Computed values

1. PRe2 in Pnma: DFT-PBEsol elastic constant C33 538 GPa, elastic constant C44 227 GPa, elastic constant C66 188 GPa
2. copper(I) chromite in R-3m: PBE+U elastic constant C33 428 GPa, elastic constant C44 31.0 GPa, elastic constant C66 80.1 GPa [experiment: C33 = 470 GPa (experimental value quoted from Aktas et al.)]
3. alpha-calcium metal: HSEsol elastic constant C33 23.2 GPa, elastic constant C44 17.4 GPa, elastic constant C66 17.4 GPa [experiment: C44 = 16 GPa]
4. NaCl-type rubidium iodide: DFT-PBE elastic constant C33 21.8 GPa, elastic constant C44 3.0 GPa, elastic constant C66 3.0 GPa [experiment: C44 = 2.78 GPa (on a single crystal)]
5. zircon (ZrSiO4): B3LYP elastic constant C33 471 GPa, elastic constant C44 108 GPa, elastic constant C66 50.7 GPa [experiment: C33 = 490 GPa (zircon), C44 = 113.3 GPa (zircon), C66 = 48.5 GPa (zircon, single crystal, nonmetamict)]
6. rhombohedral bismuth iron oxide: AM05 elastic constant C33 134 GPa, elastic constant C44 32.7 GPa, elastic constant C66 43.0 GPa [experiment: C44 = 40 GPa (by acoustic pump-probe spectroscopy, on a single crystal)]
7. hcp Re in P63/mmc: BEEF-vdW elastic constant C33 661 GPa, elastic constant C44 153 GPa, elastic constant C66 173 GPa [experiment: C33 = 683 GPa (single crystal), C44 = 160.6 GPa (hexagonal, single crystal, 298 K), C66 = 171.4 GPa (hexagonal, single crystal, 298 K)]
8. mullite-type Bi2Ga4O9: DFT-PBE elastic constant C33 190 GPa, elastic constant C44 58.3 GPa, elastic constant C66 66.3 GPa
9. Pd in Fm-3m: r2SCAN+rVV10 elastic constant C33 250 GPa, elastic constant C44 83.2 GPa, elastic constant C66 83.2 GPa [experiment: C44 = 71.73 GPa (single crystal, 300 K)]
10. β-gallium monosulfide: DFT-r2SCAN elastic constant C33 13.3 GPa, elastic constant C44 5.3 GPa [experiment: C33 = 36 GPa, C44 = 13.3 GPa (β, neutron scattering)]
11. B2 NiAl in Pm-3m: RPBE elastic constant C33 196 GPa, elastic constant C44 112 GPa, elastic constant C66 112 GPa [experiment: C44 = 116.8 GPa (single crystal)]
12. ytterbium monoarsenide in Fm-3m: rVV10 elastic constant C33 146 GPa, elastic constant C44 17.5 GPa, elastic constant C66 17.5 GPa [experiment: C44 = 47 GPa (NaCl structure, single crystal, Brillouin scattering)]
13. alpha-AgGaO2 in R-3m: LAK elastic constant C33 403 GPa, elastic constant C44 9.1 GPa, elastic constant C66 82.4 GPa
14. CaFeO6Si2 in C2/c: PBE+D3 elastic constant C33 238 GPa, elastic constant C44 48.6 GPa, elastic constant C66 64.4 GPa
15. CdSb in Pbca: rev-vdW-DF2 elastic constant C33 67.0 GPa, elastic constant C44 12.0 GPa, elastic constant C66 19.2 GPa
16. YbAgGe in P-62m: optB88-vdW elastic constant C33 94.4 GPa, elastic constant C44 47.5 GPa, elastic constant C66 27.5 GPa [experiment: C33 = 39.7 GPa (ZrNiAl type, single crystal, 4.2 K, ultrasonic phase comparison), C44 = 34.4 GPa (hexagonal, single crystal, 4.2 K, zero field, ultrasonic phase comparison), C66 = 25 GPa (ZrNiAl type, single crystal, 4.2 K, ultrasonic phase comparison)]
17. tetragonal moly disilicide: SCAN elastic constant C33 531 GPa, elastic constant C44 200 GPa, elastic constant C66 191 GPa [experiment: C33 = 514.5 GPa, C44 = 204.2 GPa, C66 = 193.6 GPa]
18. PGO in P3: optB86b-vdW elastic constant C33 92.8 GPa, elastic constant C44 20.1 GPa, elastic constant C66 21.0 GPa [experiment: C33 = 93 GPa (298 K, ultrasonic pulse superposition), C44 = 22.4 GPa (298 K, ultrasonic pulse superposition), C66 = 21.3 GPa (298 K, ultrasonic pulse superposition)]
19. dicalcium magnesium disilicate in P-421m: r2SCAN+rVV10 elastic constant C33 169 GPa, elastic constant C44 31.6 GPa, elastic constant C66 63.6 GPa [experiment: C33 = 151 GPa (295 K, piezoelectric resonance), C44 = 30 GPa (295 K, piezoelectric resonance), C66 = 54 GPa (295 K, piezoelectric resonance)]
20. spinel-type dipotassium tetracyanozincate: revTPSS elastic constant C33 23.1 GPa, elastic constant C44 4.0 GPa, elastic constant C66 4.0 GPa
21. cubic rubidium tetrahydridoborate in F-43m: r2SCANh elastic constant C33 34.4 GPa, elastic constant C44 5.9 GPa, elastic constant C66 5.9 GPa
22. B1 lithium bromide: optB86b-vdW elastic constant C33 51.3 GPa, elastic constant C44 20.5 GPa, elastic constant C66 20.5 GPa [experiment: C44 = 19.1 GPa (rock salt, single crystal)]
23. CsCl-type LaAg in Pm-3m: B3LYP elastic constant C33 72.8 GPa, elastic constant C44 20.8 GPa, elastic constant C66 20.8 GPa [experiment: C44 = 20.9 GPa (270 K, elastic constant measurement)]
24. MAX-phase CGeV2: OFR2 elastic constant C33 306 GPa, elastic constant C44 166 GPa, elastic constant C66 82.1 GPa
25. PbBrF in P4/nmm: rev-vdW-DF2 elastic constant C33 45.0 GPa, elastic constant C44 20.0 GPa, elastic constant C66 29.7 GPa
26. cubic strontium titanium trioxide in Pm-3m: vdW-DF3-opt2 elastic constant C33 342 GPa, elastic constant C44 115 GPa, elastic constant C66 115 GPa [experiment: C44 = 125 GPa (cubic perovskite, resonant ultrasound spectroscopy)]
27. 1T-titanium(IV) selenide: revTPSS elastic constant C33 23.1 GPa, elastic constant C44 12.4 GPa, elastic constant C66 43.9 GPa [experiment: C33 = 39 GPa (trigonal, single crystal, inelastic neutron scattering), C44 = 14.3 GPa, C66 = 39 GPa (trigonal, single crystal, inelastic neutron scattering)]
28. zirconium disilicide in Cmcm: revTPSS elastic constant C33 294 GPa, elastic constant C44 118 GPa, elastic constant C66 121 GPa
29. rutile MgF2 in P42/mnm: revPBE elastic constant C33 175 GPa, elastic constant C44 47.7 GPa, elastic constant C66 77.3 GPa [experiment: C33 = 201 GPa (single crystal), C44 = 56.4 GPa (tetragonal, single crystal, 298 K), C66 = 96 GPa (single crystal)]
30. ZrB12 in Fm-3m: MS2 elastic constant C33 478 GPa, elastic constant C44 273 GPa, elastic constant C66 273 GPa [experiment: C44 = 265 GPa (low-temperature measurement)]
31. cubic ferrous disulfide: BLYP elastic constant C33 318 GPa, elastic constant C44 94.4 GPa, elastic constant C66 94.4 GPa [experiment: C44 = 109.4 GPa (pyrite, single crystal, 298 K)]
32. zinc-blende InAs in F-43m: DFT-HSE06 elastic constant C33 83.9 GPa, elastic constant C44 39.4 GPa, elastic constant C66 39.4 GPa [experiment: C44 = 39.6 GPa]